trirutile NiTa₂O₆
functional: HISS
calculated largest gap near EF: 5.123 eV
calculated highest occupied to lowest unoccupied eigenvalue gap: 5.123 eV
maximum local spin moment: 1.781 μ_B
observed: ordered moment = 1.93 μB (tri-rutile, for Ni, 2 K, neutron powder diffraction)

ordered CdS₀.₆Se₀.₄ (Imm2, no. 44), (100) slab, t_film = 8.4 Å
functional: PBEsol+D3(BJ)
calculated Eg^dir: 1.510 eV

Ta₂Cr₂O₁₁ (R-3m, no. 166), 2D sheet, 1 monolayer
functional: rVV10
E_vac − E_VBM: 8.45 eV

Ag2TeS (Cmc21), neutral Ag vacancy (next to 2 S), 32-atom cell, from the pure elements
functional: HSE
remark: doubtful: it includes the strain energy of another functional's geometry
defect formation energy: 0.28 eV

NbCr (Pm-3m, no. 221), neutral Nb vacancy defect (v_Nb), supercell of 32 atoms
functional: r²SCAN
mean outward relaxation of the nearest neighbours around the defect: -0.023 Å
greatest distance moved by any host atom: 0.039 Å

PtAg₂Cu₃ (Pmmm, no. 47), (110) slab, t_film = 4.4 Å
functional: GGA-PBEsol
work function φ: 5.04 eV

BeCd3S2Te2 (R3m), (11-20) surface, 6.3 Å film
functional: GGA-PBEsol
E_vac − E_CBM: 3.93 eV

ZrCoGe (P4/nmm), (100) surface, 5.7 Å film
functional: GGA-PBEsol
work function φ: 3.89 eV